Calculated properties

compound & space group & system & functional & remark & result & experiment \\
\hline
AgRuF$_6$ & P$\bar{3}$1c, trigonal & at 20 gigapascals & B1WC & - & net moment 0.38 μB/atom & - \\
VTaSnS$_6$ & P$\bar{3}$1m, trigonal & - & HSE06+D3(BJ) & not the ground state & largest spin moment on one atom 1.554 μB & - \\
MoV$_3$C$_4$ & P4/mmm, tetragonal & - & r²SCAN+rVV10 & doubtful: it includes the strain energy of another functional's geometry & energy of formation -0.41 eV/atom & - \\
PdPt$_2$IrSi$_4$ & Pm, monoclinic & -1.6% [001] uniaxial strain & PBEsol & - & longest distance from Ir to its first shell of neighbours 2.896 Å; mean transverse strain 0.558 % & - \\
ordered Ba$_{1.5}$Sr$_{0.5}$WO$_3$F$_4$ & P1, triclinic & - & LDA & - & theoretical band gap 3.66 eV & - \\
AlTi$_2$N & P6$_3$/mmc, hexagonal & (11$\bar{2}$0) plane strained biaxially by +1.5% & r2SCAN & - & lattice constant a 3.010 Å; lattice constant c 13.82 Å; density 4.236 g/cm³; mean distance to the nearest neighbour 2.278 Å; shortest distance from Al to its first shell of neighbours 2.858 Å; longest distance from Al to its first shell of neighbours 3.010 Å & unstrained AlTi2N (211 MAX phase, P63/mmc): a = 2.989, c = 13.614 Å; unstrained AlTi2N (H phase, P63/mmc): density 4.31 g/cm³ (298 K, from X-ray lattice parameters) \\
MoCu3Te4 & P-43m & - & LDA & - & theoretical band gap 0.00 eV & - \\
UCoGe & P63/mmc & - & PBEsol & - & net moment 0.53 μB/atom & UCoGe (orthorhombic TiNiSi-type, Pnma): saturation moment per atom 0.01667 μB (single crystal) \\